Simulation summary

Calculations on Gd₃Pt₂AuIn₃ (P6̄2m) (cell parameters taken from La₃Pt₂AuIn₃) with DFT-PBEsol yield a bulk modulus of 68 GPa. Calculations on Mn₂CrB₆ (P6/mmm) with MACE-MPA-0 (machine-learned potential) yield a bulk modulus of 238 GPa. With PET-MAD-S 1.6 (machine-learned potential), we obtain for Sc₂SnN (P6₃/mmc) a bulk modulus of 108 GPa. Calculations on KAgCl₃ (C2/c) with DFT-PBEsol yield a bulk modulus of 14 GPa. Calculations on Rh₄AgCu (Amm2) with PET-OMat-S (machine-learned potential) yield a bulk modulus of 188 GPa. Calculations on InAl₃SbAs₃ (P3m1) (cell parameters taken from GaAl₃SbAs₃) with DFT-PBEsol yield a bulk modulus of 77 GPa. Calculations on HfSe₂ (hafnium diselenide) (R3̄m) with PET-OMat-S+D3(BJ) (machine-learned potential) yield a bulk modulus of 28 GPa. Calculations on Mg₂Zn₄Se₅S (P1) with PET-OMat-S (machine-learned potential) yield a bulk modulus of 53 GPa. With PET-OMat-S (machine-learned potential), we obtain for CoRuAl (P3m1) (cell parameters taken from CoAgAl) a bulk modulus of 99 GPa. With DFT-PBEsol, we obtain for Hf₅Mn₄Cu (P4/mmm) a bulk modulus of 161 GPa. Calculations on Ti₂Mn₂Ni₂GaAl (P4̄m2) with PET-OMat-S (machine-learned potential) yield a bulk modulus of 181 GPa. Calculations on La3AuN3 (P4/mmm) with DFT-PBEsol yield a bulk modulus of 130 GPa. With PET-OMat-S (machine-learned potential), we obtain for GaAl₂Sb₃ (P3m1) a bulk modulus of 46 GPa. Calculations on Fe6CoAl (P4/mmm) with SevenNet-l3i5 (machine-learned potential) yield a bulk modulus of 218 GPa. With PET-MAD-S 1.6 (machine-learned potential), we obtain for TaRh6Au2 (Immm) a bulk modulus of 212 GPa. Calculations on Sn₂Ge₂SSeTe₂ (R3m) with PET-OMat-S (machine-learned potential) yield a bulk modulus of 29 GPa. With SevenNet-l3i5 (machine-learned potential), we obtain for LaAuSi (P6₃mc) (remark: doubtful) a bulk modulus of 83 GPa. Calculations on ZrScRu (Pmmm) with PET-OMat-S (machine-learned potential) yield a bulk modulus of 103 GPa. Calculations on cubic Laves phase TaCr₂ with DFT-PBEsol yield a bulk modulus of 262 GPa. Calculations on K₂ReF₆ (potassium hexafluororhenate(IV)) (P3̄m1) with SevenNet-0+D3(BJ) (machine-learned potential) yield a bulk modulus of 32 GPa. With DFT-PBEsol, we obtain for MgAg₂MoSe₄ (I4̄) (remark: not the ground state) a bulk modulus of 56 GPa. Calculations on VRuCo₂ (P4/mmm) with PET-OMat-S (machine-learned potential) yield a bulk modulus of 236 GPa. With PET-MAD-S 1.6 (machine-learned potential), we obtain for Ta₂Pt₃ (Cmcm) a bulk modulus of 193 GPa. With DFT-PBEsol, we obtain for CaMgGa2Al (I-4m2) a bulk modulus of 57 GPa. Calculations on ScTiRu (P6̄2m) with PET-OMat-S (machine-learned potential) yield a bulk modulus of 120 GPa. Calculations on AlAsS₄ (I4̄) with HISS+SOC yield a bulk modulus of 23 GPa. With DFT-r2SCAN, we obtain for CrGa₁₂ (Im3̄) (remark: doubtful) a bulk modulus of 83 GPa. With DFT-r2SCAN, we obtain for LaGaO₃ (lanthanum gallate) (Imma) a bulk modulus of 186 GPa. Experiment gives LaGaO3 (Pnma) a bulk modulus of 165 GPa (second-order Birch-Murnaghan fit to published V-P data). With PET-MAD-S 1.6 (machine-learned potential), we obtain for Hf₆ZnBi₂ (P6̄2m) a bulk modulus of 107 GPa. With DFT-r2SCAN, we obtain for Pt₂PdFe₃ (P3m1) a bulk modulus of 202 GPa. With SevenNet-l3i5 (machine-learned potential), we obtain for LaNi₂In (Amm2) a bulk modulus of 83 GPa. Calculations on Pt (platinum) (R3̄m) with rev-vdW-DF2 yield a bulk modulus of 259 GPa. Experiment gives Pt (Fm-3m) a bulk modulus of 273 GPa (300 K, isothermal, fitted with high-temperature data, X-ray diffraction compression).